Calculations on AlGaScLuO6 in Cm with MACE-MPA-0 (machine-learned potential) yield a bulk modulus K of 121 GPa.
Calculations on NiCuAl2 in R3m with PET-OMat-S (machine-learned potential) yield a bulk modulus K of 119 GPa.
Calculations on LaTiO3 in P-3m1 with PBEsol+U yield a largest atomic spin magnetic moment of 0.733 μ_B. In the lab, LaTiO3 (orthorhombic, Pnma) shows an ordered moment of 0.46 μB (for Ti).
Calculations on cupric oxide (CuO) in P6_3mc with r2SCAN meta-GGA yield a volume per atom of 11 Å3/atom. Experimentally, CuO (C2/c) has a volume of 10.13 Å³/atom (diffraction).
With GGA-PBE, we obtain for RhCo in R-3m (at 3 GPa) an electronic DOS in a window of about ±0.2 eV centered on the Fermi energy of 1.492 states/eV per atom, a mean carrier speed at the Fermi energy of 3.637 10⁵ m/s, a spin polarization around the Fermi energy of -17.81 % and a largest atomic spin magnetic moment of 1.776 μ_B.
With MACE-MPA-0 (machine-learned potential), we obtain for Re3Ru5 in Pmm2 a volume per atom of 14 Å3/atom.
Calculations on ThNa2F6 in P-62m with GGA-PBEsol yield a volume per atom of 13 Å3/atom.
Calculations on hafnium germanate (HfGeO4) in Cmmm with GGA-PBEsol yield an orientationally averaged electronic relative permittivity ε_r,∞ of 4.686 and a mean long-wavelength refractive index of 2.165.
With MACE-MPA-0 (machine-learned potential), we obtain for ZnCa4O5 in I4/mmm a heat of formation of -2.7 eV per atom.
Calculations on AlGaSb2 in P-4m2 with GGA-PBEsol yield a softest optical mode frequency at q = 0 (negative if unstable) of 52.25 cm-1.
Calculations on a 2D slab of SnZrS4 (+1% uniaxial strain in its plane, at right angles to a shortest lattice vector) with HSE06 hybrid DFT yield a computed band gap E_g of 1.1 eV.
With GGA-PBEsol, we obtain for Pd2BaPSb in P4mm (remark: doubtful) an electronic DOS in a window of about ±0.2 eV centered on the Fermi energy of 0.409 states/eV per atom.
Calculations on Na2CuCrF7 in Imma with PBE+U yield a heat of formation of -2.7 eV per atom.
Calculations on Ge3SiO8 in C2/m with GGA-PBEsol yield a volume per atom of 9 Å3/atom.
With r2SCAN meta-GGA, we obtain for ScInZn4O7 in P6_3/mmc a Hill shear modulus of 51.13 GPa, a Young's modulus E in the Hill approximation of 138.1 GPa, a C11 of 237.7 GPa, a C12 of 147.0 GPa and a C13 of 95.56 GPa.
With PET-MAD-S 1.6 (machine-learned potential), we obtain for α-sodium metavanadate a volume per atom of 14 Å3/atom. Experiment gives NaVO3 (Cc) a volume of 13.74 Å³/atom (diffraction).
With GGA-PBE, we obtain for Bi2SnPb in R3m a computed band gap E_g of 0.0 eV.
Calculations on Ti11MgSi8 in P4/m (+1.6% biaxial strain in the (001) plane, other dimensions held) with r2SCAN meta-GGA yield an electronic DOS in a window of about ±0.4 eV centered on the Fermi energy of 0.703 states/eV per atom.
With r2SCAN meta-GGA, we obtain for Nb2Ti3HfN6 in P3m1 a volume per atom of 10 Å3/atom.
Calculations on CuRhCs4C4 in P-3m1 (+4.5% biaxial strain in the (11-20) plane) with vdW-DF (remark: doubtful) yield an electron effective mass m* of 0.65 m0.
With GFN1-xTB (tight binding), we obtain for Bi6Te5Se in P3m1 (-3% biaxial strain in the (0001) plane) an energy difference ΔE with respect to the unstrained lattice of 9.205 meV per atom and a ⟨σ_∥⟩ (tension positive) of -1.642 GPa.
With GGA-PBEsol, we obtain for CuSbOSe in R3m a lattice parameter a of 3.944 Å, a lattice parameter c of 16.10 Å, a theoretical density of 6.439 g cm⁻³, a mean nearest-neighbour (NN) spacing of 2.253 Å, a d_min(Sb–first shell) of 2.277 Å and a maximum distance from Sb to its first-shell neighbors of 2.277 Å.
With PBE+U, we obtain for CaAgVO4 in Cmcm a lattice parameter a of 6.028 Å, a lattice parameter b of 9.471 Å and a lattice parameter c of 7.116 Å.
Calculations on TaNbN2 in Cm with revTPSS yield an electronic DOS in a window of about ±0.4 eV centered on the Fermi energy of 0.126 states/eV per atom.
Calculations on Sc4InAlN6 in Cm with vdW-DF2 (remark: doubtful: it includes the strain energy of another functional's geometry) yield a heat of formation of -1.6 eV per atom.
With PBE+D3, we obtain for Si2GeO6 in C222 (+2.4% uniaxial strain along [100]) a volume per atom of 15 Å3/atom.
Calculations on GeSiN2O in Cm with HSE06+D3(BJ) (remark: doubtful: it includes the strain energy of another functional's geometry) yield an energy relative to the ordered P21 structure of 1.123 meV per atom.
With r2SCAN meta-GGA, we obtain for a 2D slab of ZnGeCl6 a CBM depth below vacuum of 5.0 eV.
With MS2, we obtain for Mo2S3Te in P3m1 (-1.5% uniaxial strain along [0001]) a computed band gap E_g of 0.2 eV.
With MACE-MPA-0 (machine-learned potential), we obtain for a sheet of MnI2 (remark: without LO-TO splitting) a highest Γ-point phonon frequency of 185 cm-1.
With GFN1-xTB (tight binding), we obtain for SnSi3C2Ge2 in Cm (-1% uniaxial strain along [001]) an electronic DOS in a window of about ±0.2 eV centered on the Fermi energy of 0.062 states/eV per atom, an energy difference ΔE with respect to the unstrained lattice of 0.745 meV per atom and an applied uniaxial stress (σ > 0 for tension) of -1.447 GPa.
With GGA-PBE, we obtain for MoFeB2 in I41md a theoretical density of 7.680 g cm⁻³, a mean nearest-neighbour (NN) spacing of 2.030 Å, a lattice parameter a of 3.045 Å, a lattice parameter c of 16.18 Å and a Fe-site bond length averaged over the 7 nearest neighbours of 2.250 Å.